YCr(BO3)2 [R-3] by Boltzmann equation in r2SCAN → ratio of coherence conductivity κ_c to total lattice thermal conductivity κ_L at 300 K (BTE with the r2SCAN functional) 2.53 %, mean relative phonon linewidth at 300 K (BTE, r2SCAN) 1.16 %
MgTi(BO3)2 [R-3] by Boltzmann equation in r2SCAN → ratio of coherence conductivity κ_c to total lattice thermal conductivity κ_L at 300 K (BTE with the r2SCAN functional) 2.46 %, ratio of largest to smallest principal lattice thermal conductivity at 300 K from the phonon Boltzmann equation at the r²SCAN level 1.48, minimum principal component of κ_ph(300 K) from the BTE at the r²SCAN level 10.00 W/m-K, mean relative phonon linewidth at 300 K (BTE, r2SCAN) 0.97 %, isotropic average of the lattice thermal conductivity at 300 K at the r2SCAN level 13.23 W/m-K
Cu2Ga2TeS3 [C2] by Boltzmann equation in r2SCAN → ratio of coherence conductivity κ_c to total lattice thermal conductivity κ_L at 300 K (BTE with the r2SCAN functional) 1.47 %, ratio of largest to smallest principal lattice thermal conductivity at 300 K from the phonon Boltzmann equation at the r²SCAN level 1.24, minimum principal component of κ_ph(300 K) from the BTE at the r²SCAN level 6.93 W/m-K, mean relative phonon linewidth at 300 K (BTE, r2SCAN) 2.68 %, isotropic average of the lattice thermal conductivity at 300 K at the r2SCAN level 7.9 W/m-K
ZnSiAsP [I212121] by Boltzmann equation in r2SCAN → ratio of coherence conductivity κ_c to total lattice thermal conductivity κ_L at 300 K (BTE with the r2SCAN functional) 0.39 %, ratio of largest to smallest principal lattice thermal conductivity at 300 K from the phonon Boltzmann equation at the r²SCAN level 1.12, minimum principal component of κ_ph(300 K) from the BTE at the r²SCAN level 18.49 W/m-K, mean relative phonon linewidth at 300 K (BTE, r2SCAN) 0.72 %, κ_l,avg (300 K, phonon BTE, r2SCAN) 19.91 W/m-K
Cr3BO6 [Pnma] by Boltzmann equation in r2SCAN → ratio of coherence conductivity κ_c to total lattice thermal conductivity κ_L at 300 K (BTE with the r2SCAN functional) 1.68 %, mean relative phonon linewidth at 300 K (BTE, r2SCAN) 0.56 %
STGS [P321] by Boltzmann equation in r2SCAN → ratio of coherence conductivity κ_c to total lattice thermal conductivity κ_L at 300 K (BTE with the r2SCAN functional) 26.17 %, ratio of largest to smallest principal lattice thermal conductivity at 300 K from the phonon Boltzmann equation at the r²SCAN level 1.66, minimum principal component of κ_ph(300 K) from the BTE at the r²SCAN level 1.44 W/m-K, mean relative phonon linewidth at 300 K (BTE, r2SCAN) 2.88 %, isotropic average of the lattice thermal conductivity at 300 K at the r2SCAN level 1.76 W/m-K
Zn3Te2Se [Cc] by Boltzmann equation in r2SCAN → ratio of coherence conductivity κ_c to total lattice thermal conductivity κ_L at 300 K (BTE with the r2SCAN functional) 1.61 %, ratio of largest to smallest principal lattice thermal conductivity at 300 K from the phonon Boltzmann equation at the r²SCAN level 1.13, minimum principal component of κ_ph(300 K) from the BTE at the r²SCAN level 9.80 W/m-K, mean relative phonon linewidth at 300 K (BTE, r2SCAN) 0.91 %, isotropic average of the lattice thermal conductivity at 300 K at the r2SCAN level 10.5 W/m-K
Hf2AlN MAX phase by Boltzmann equation in r2SCAN → ratio of coherence conductivity κ_c to total lattice thermal conductivity κ_L at 300 K (BTE with the r2SCAN functional) 0.00 %, mean relative phonon linewidth at 300 K (BTE, r2SCAN) 0.60 %
Rb2PbO3 [Pnma] by Boltzmann equation in r2SCAN → ratio of coherence conductivity κ_c to total lattice thermal conductivity κ_L at 300 K (BTE with the r2SCAN functional) 22.05 %, ratio of largest to smallest principal lattice thermal conductivity at 300 K from the phonon Boltzmann equation at the r²SCAN level 2.02, minimum principal component of κ_ph(300 K) from the BTE at the r²SCAN level 0.82 W/m-K, mean relative phonon linewidth at 300 K (BTE, r2SCAN) 6.88 %, isotropic average of the lattice thermal conductivity at 300 K at the r2SCAN level 1.16 W/m-K
GeSiTe3 [P-31m] by Boltzmann equation in r2SCAN+rVV10 → ratio of coherence conductivity κ_c to total lattice thermal conductivity κ_L at 300 K (BTE with the r2SCAN functional) 5.00 %, mean relative phonon linewidth at 300 K (dispersion-corrected r2SCAN) 1.9 %
YCrB4 [Pbam] by Boltzmann equation in r2SCAN → ratio of coherence conductivity κ_c to total lattice thermal conductivity κ_L at 300 K (BTE with the r2SCAN functional) 0.75 %, mean relative phonon linewidth at 300 K (r2SCAN) 0.3 %
Mg2Te3O8 [C2/c] by Boltzmann equation in r2SCAN → ratio of coherence conductivity κ_c to total lattice thermal conductivity κ_L at 300 K (BTE with the r2SCAN functional) 13.00 %, ratio of largest to smallest principal lattice thermal conductivity at 300 K from the phonon Boltzmann equation at the r²SCAN level 1.42, minimum principal component of κ_ph(300 K) from the BTE at the r²SCAN level 2.79 W/m-K, mean relative phonon linewidth at 300 K (BTE, r2SCAN) 2.30 %, κ_l,avg (300 K, phonon BTE, r2SCAN) 3.23 W/m-K
Cu3NbTe2Se2 [Cmm2] by Boltzmann equation in r2SCAN → ratio of coherence conductivity κ_c to total lattice thermal conductivity κ_L at 300 K (BTE with the r2SCAN functional) 0.91 %, ratio of largest to smallest principal lattice thermal conductivity at 300 K from the phonon Boltzmann equation at the r²SCAN level 1.08, minimum principal component of κ_ph(300 K) from the BTE at the r²SCAN level 4.59 W/m-K, mean relative phonon linewidth at 300 K (r2SCAN) 1.4 %, isotropic average of the lattice thermal conductivity at 300 K at the r2SCAN level 4.83 W/m-K
hafnium carbodiimide [Pbcn] by Boltzmann equation in r2SCAN → ratio of coherence conductivity κ_c to total lattice thermal conductivity κ_L at 300 K (BTE with the r2SCAN functional) 18.79 %, ratio of largest to smallest principal lattice thermal conductivity at 300 K from the phonon Boltzmann equation at the r²SCAN level 1.96, smallest principal value of the lattice thermal conductivity tensor at 300 K calculated with the r²SCAN functional 1.41 W/m-K, mean relative phonon linewidth at 300 K (BTE, r2SCAN) 3.69 %, κ_l,avg (300 K, phonon BTE, r2SCAN) 1.90 W/m-K
Sr3MoN4 [C2/c] by Boltzmann equation in r2SCAN → ratio of coherence conductivity κ_c to total lattice thermal conductivity κ_L at 300 K (BTE with the r2SCAN functional) 22.13 %, κ_ph anisotropy (most conductive over least conductive direction) at T = 300 K in r2SCAN 1.28, smallest principal value of the lattice thermal conductivity tensor at 300 K calculated with the r²SCAN functional 1.62 W/m-K, mean relative phonon linewidth at 300 K (r2SCAN) 2.7 %, κ_l,avg (300 K, phonon BTE, r2SCAN) 1.79 W/m-K
AlGeSe3 [P-31m] by Boltzmann equation in r2SCAN+rVV10 → ratio of coherence conductivity κ_c to total lattice thermal conductivity κ_L at 300 K (BTE with the r2SCAN functional) 2.66 %, ratio of largest to smallest principal lattice thermal conductivity at 300 K from the phonon Boltzmann equation at the r²SCAN level 5.49, minimum principal component of κ_ph(300 K) from the BTE at the r²SCAN level 1.60 W/m-K, mean relative phonon linewidth at 300 K (BTE, r2SCAN) 2.07 %, mean phonon thermal conductivity κ_ph at 300 K calculated using r2SCAN with van der Waals corrections 6.37 W/m-K
BaGa2As2 [P2/m] by Boltzmann equation in r2SCAN → ratio of coherence conductivity κ_c to total lattice thermal conductivity κ_L at 300 K (BTE with the r2SCAN functional) 5.92 %, ratio of largest to smallest principal lattice thermal conductivity at 300 K from the phonon Boltzmann equation at the r²SCAN level 1.60, minimum principal component of κ_ph(300 K) from the BTE at the r²SCAN level 2.45 W/m-K, mean relative phonon linewidth at 300 K (BTE, r2SCAN) 1.35 %, κ_l,avg (300 K, phonon BTE, r2SCAN) 3.17 W/m-K
GaSiO3 [P-31m] by Boltzmann equation in r2SCAN → ratio of coherence conductivity κ_c to total lattice thermal conductivity κ_L at 300 K (BTE with the r2SCAN functional) 1.02 %, ratio of largest to smallest principal lattice thermal conductivity at 300 K from the phonon Boltzmann equation at the r²SCAN level 1.66, minimum principal component of κ_ph(300 K) from the BTE at the r²SCAN level 30.01 W/m-K, mean relative phonon linewidth at 300 K (BTE, r2SCAN) 0.72 %, isotropic average of the lattice thermal conductivity at 300 K at the r2SCAN level 43.14 W/m-K
Ra5Ta4O15 [P-3m1] by Boltzmann equation in r2SCAN → ratio of coherence conductivity κ_c to total lattice thermal conductivity κ_L at 300 K (BTE with the r2SCAN functional) 13.95 %, ratio of largest to smallest principal lattice thermal conductivity at 300 K from the phonon Boltzmann equation at the r²SCAN level 1.40, smallest principal value of the lattice thermal conductivity tensor at 300 K calculated with the r²SCAN functional 2.21 W/m-K, mean relative phonon linewidth at 300 K (BTE, r2SCAN) 2.12 %, κ_l,avg (300 K, phonon BTE, r2SCAN) 2.80 W/m-K
La2SnO [P4/nmm] by Boltzmann equation in r2SCAN → ratio of coherence conductivity κ_c to total lattice thermal conductivity κ_L at 300 K (BTE with the r2SCAN functional) 1.62 %, mean relative phonon linewidth at 300 K (BTE, r2SCAN) 1.31 %
BaPtTeO6 [P312] by Boltzmann equation in r2SCAN → ratio of coherence conductivity κ_c to total lattice thermal conductivity κ_L at 300 K (BTE with the r2SCAN functional) 1.64 %, ratio of largest to smallest principal lattice thermal conductivity at 300 K from the phonon Boltzmann equation at the r²SCAN level 2.50, minimum principal component of κ_ph(300 K) from the BTE at the r²SCAN level 4.18 W/m-K, mean relative phonon linewidth at 300 K (BTE, r2SCAN) 0.77 %, isotropic average of the lattice thermal conductivity at 300 K at the r2SCAN level 8.36 W/m-K
Hf3Ni3Sb4 [I-43d] by Boltzmann equation in r2SCAN → ratio of coherence conductivity κ_c to total lattice thermal conductivity κ_L at 300 K (BTE with the r2SCAN functional) 7.71 %, ratio of largest to smallest principal lattice thermal conductivity at 300 K from the phonon Boltzmann equation at the r²SCAN level 1.00, minimum principal component of κ_ph(300 K) from the BTE at the r²SCAN level 2.72 W/m-K, mean relative phonon linewidth at 300 K (BTE, r2SCAN) 1.10 %, isotropic average of the lattice thermal conductivity at 300 K at the r2SCAN level 2.72 W/m-K [measured: thermal conductivity = 2.7 W/(m K) (polycrystal, 295 K, measured total thermal conductivity)]
chalcopyrite copper aluminum disulfide by Boltzmann equation in r2SCAN+rVV10 → ratio of coherence conductivity κ_c to total lattice thermal conductivity κ_L at 300 K (BTE with the r2SCAN functional) 1.63 %, ratio of largest to smallest principal lattice thermal conductivity at 300 K from the phonon Boltzmann equation at the r²SCAN level 1.06, minimum principal component of κ_ph(300 K) from the BTE at the r²SCAN level 7.25 W/m-K, mean relative phonon linewidth at 300 K (BTE, r2SCAN) 2.20 %, mean phonon thermal conductivity κ_ph at 300 K calculated using r2SCAN with van der Waals corrections 7.56 W/m-K
Pb2PtO6 [Pnnm] by Boltzmann equation in r2SCAN → ratio of coherence conductivity κ_c to total lattice thermal conductivity κ_L at 300 K (BTE with the r2SCAN functional) 1.76 %, κ_ph anisotropy (most conductive over least conductive direction) at T = 300 K in r2SCAN 2.63, smallest principal value of the lattice thermal conductivity tensor at 300 K calculated with the r²SCAN functional 5.69 W/m-K, mean relative phonon linewidth at 300 K (r2SCAN) 2.0 %, κ_l,avg (300 K, phonon BTE, r2SCAN) 9.75 W/m-K
ordered Ga0.5Al0.5P [P-4m2] by Boltzmann equation in r2SCAN+rVV10 → ratio of coherence conductivity κ_c to total lattice thermal conductivity κ_L at 300 K (BTE with the r2SCAN functional) 0.09 %, ratio of largest to smallest principal lattice thermal conductivity at 300 K from the phonon Boltzmann equation at the r²SCAN level 1.30, minimum principal component of κ_ph(300 K) from the BTE at the r²SCAN level 44.71 W/m-K, mean relative phonon linewidth at 300 K (BTE, r2SCAN) 0.46 %, mean phonon thermal conductivity κ_ph at 300 K calculated using r2SCAN with van der Waals corrections 53.7 W/m-K
ZrGe2O6 [P-31m] by Boltzmann equation in r2SCAN → ratio of coherence conductivity κ_c to total lattice thermal conductivity κ_L at 300 K (BTE with the r2SCAN functional) 2.55 %, ratio of largest to smallest principal lattice thermal conductivity at 300 K from the phonon Boltzmann equation at the r²SCAN level 1.11, minimum principal component of κ_ph(300 K) from the BTE at the r²SCAN level 15.95 W/m-K, mean relative phonon linewidth at 300 K (r2SCAN) 1.2 %, κ_l,avg (300 K, phonon BTE, r2SCAN) 17.16 W/m-K
ordered InSb0.5P0.5 [I-42d] by Boltzmann equation in r2SCAN → ratio of coherence conductivity κ_c to total lattice thermal conductivity κ_L at 300 K (BTE with the r2SCAN functional) 0.78 %, ratio of largest to smallest principal lattice thermal conductivity at 300 K from the phonon Boltzmann equation at the r²SCAN level 1.04, minimum principal component of κ_ph(300 K) from the BTE at the r²SCAN level 13.51 W/m-K, mean relative phonon linewidth at 300 K (BTE, r2SCAN) 0.61 %, isotropic average of the lattice thermal conductivity at 300 K at the r2SCAN level 13.9 W/m-K
chalcopyrite silver aluminum telluride by Boltzmann equation in r2SCAN+rVV10 → ratio of coherence conductivity κ_c to total lattice thermal conductivity κ_L at 300 K (BTE with the r2SCAN functional) 5.58 %, ratio of largest to smallest principal lattice thermal conductivity at 300 K from the phonon Boltzmann equation at the r²SCAN level 1.11, minimum principal component of κ_ph(300 K) from the BTE at the r²SCAN level 1.43 W/m-K, mean relative phonon linewidth at 300 K (dispersion-corrected r2SCAN) 2.7 %, κ_l,avg (300 K, phonon BTE, r2SCAN) 1.53 W/m-K
GaAl2N3 [Cm] by Boltzmann equation in r2SCAN → ratio of coherence conductivity κ_c to total lattice thermal conductivity κ_L at 300 K (BTE with the r2SCAN functional) 0.10 %, ratio of largest to smallest principal lattice thermal conductivity at 300 K from the phonon Boltzmann equation at the r²SCAN level 1.47, minimum principal component of κ_ph(300 K) from the BTE at the r²SCAN level 105.80 W/m-K, mean relative phonon linewidth at 300 K (r2SCAN) 0.3 %, κ_l,avg (300 K, phonon BTE, r2SCAN) 129.20 W/m-K
CaTi2SnO6 [Amm2] by Boltzmann equation in r2SCAN → ratio of coherence conductivity κ_c to total lattice thermal conductivity κ_L at 300 K (BTE with the r2SCAN functional) 9.19 %, κ_ph anisotropy (most conductive over least conductive direction) at T = 300 K in r2SCAN 2.02, smallest principal value of the lattice thermal conductivity tensor at 300 K calculated with the r²SCAN functional 3.36 W/m-K, mean relative phonon linewidth at 300 K (r2SCAN) 2.5 %, κ_l,avg (300 K, phonon BTE, r2SCAN) 5.20 W/m-K
calcium pyrovanadate [P-1] by Boltzmann equation in r2SCAN+rVV10 → ratio of coherence conductivity κ_c to total lattice thermal conductivity κ_L at 300 K (BTE with the r2SCAN functional) 25.23 %, ratio of largest to smallest principal lattice thermal conductivity at 300 K from the phonon Boltzmann equation at the r²SCAN level 1.58, lowest directional κ_L at 300 K (r2SCAN+vdW) 1.87 W/m-K, mean relative phonon linewidth at 300 K (BTE, r2SCAN) 3.42 %, κ_l,avg (300 K, phonon BTE, r2SCAN) 2.32 W/m-K
rocksaline MgMoN2 by Boltzmann equation in r2SCAN → ratio of coherence conductivity κ_c to total lattice thermal conductivity κ_L at 300 K (BTE with the r2SCAN functional) 0.25 %, ratio of largest to smallest principal lattice thermal conductivity at 300 K from the phonon Boltzmann equation at the r²SCAN level 2.20, minimum principal component of κ_ph(300 K) from the BTE at the r²SCAN level 30.53 W/m-K, mean relative phonon linewidth at 300 K (BTE, r2SCAN) 0.42 %, κ_l,avg (300 K, phonon BTE, r2SCAN) 55.02 W/m-K